Calculated properties

| Crystal | Symmetry | System | expt. | Method | Remark | Result |
|---|---|---|---|---|---|---|
| B₂PN | Cm | - | - | SevenNet-0+D3(BJ) (machine-learned potential) | - | Voigt–Reuss–Hill shear modulus 84.88 GPa; modulus of elasticity (Hill average) 214.2 GPa; largest normal-mode wavenumber at the simulation cell's Brillouin-zone center 972.5 cm⁻¹; energy relative to the composition-weighted average of BN and BP in their P63mc forms 527.2 meV atom⁻¹; isotropic Poisson ratio (VRH) 0.262; empirically estimated Vickers hardness 12.82 GPa |
| rock-salt SnSe | Fm-3m | - | volume 27.27 Å³/atom (diffraction) | DFT-LDA | - | atomic volume 26 A^3/atom |
| AuAlC₂N₄ | C2/m | point defect Alᵢ×, 24-atom cell | - | GGA-PBE | doubtful | total magnetization of the cell 0.074 μ_B; highest spin magnetic moment among all atomic sites 0.007 μ_B |
| GaS (gallium(II) sulfide) | P-6m2 | ultrathin sheet, 4 layers | GaS (2H hexagonal, P63/mmc): band gap 2.7 eV (few layers, 5 layers, spectroscopic imaging ellipsometry) | r2SCAN+rVV10 | - | calculated bandgap 2.0 eV |
| WC-type tantalum carbide | P-6m2 | - | TaC (fcc, Fm-3m): density 14.5 g/cm³ | GGA-PBE | - | lattice parameter a 3.055 Å; cell parameter along the c axis 2.878 Å; calculated density 13.77 g cm⁻³; average distance from each atom to its closest neighbor 2.276 Å; closest atom–atom distance 2.276 Å |
| GeSi2N4 | P21/m | - | - | DFT-LDA | - | lattice parameter a 7.711 Å; unit-cell parameter b 2.955 Å; cell parameter along the c axis 7.749 Å; calculated density 4.000 g cm⁻³; average distance from each atom to its closest neighbor 1.742 Å; lattice angle β of the conventional cell 119.6 ° |
| alpha-CuV2O6 | P-1 | (100) surface, 10.0 Å film | - | r2SCAN+D3(BJ) | doubtful | magnetic moment per atom 0.1 Bohr magnetons per atom |
| ScInGaAlO₆ | R3 | - | - | GGA-PBE | - | lattice parameter a 5.217 Å; cell parameter along the c axis 13.75 Å; calculated density 5.420 g cm⁻³; average distance from each atom to its closest neighbor 1.965 Å; average distance between In and its 6 nearest neighbours 2.210 Å; average distance between Sc and its 6 nearest neighbours 2.135 Å |
| HfZrO₄ (HZO) | I4₁/a | (110)-oriented surface, 3.6 Å film | - | RPBE | doubtful: it includes the strain energy of another functional's geometry | surface energy per unit area 0.6 J m-2 |
| Nb₂WMo₂ | R-3m | (0001)-oriented surface, 4.6 Å film | - | PET-OMat-S (machine-learned potential) | - | surface energy per unit area 3.0 J m-2 |
| In₄BP₅ | Cm | - | - | SevenNet-0 (machine-learned potential) | - | ΔH_f -0.1 eV per atom |
| BiSb₃Te₆ | Pm | ultrathin sheet, 2 layers | bulk BiSb3Te6 (alloy, R-3m): band gap 0.17 eV (FTIR absorption edge) | r2SCAN+D4 | - | calculated bandgap 0.6 eV |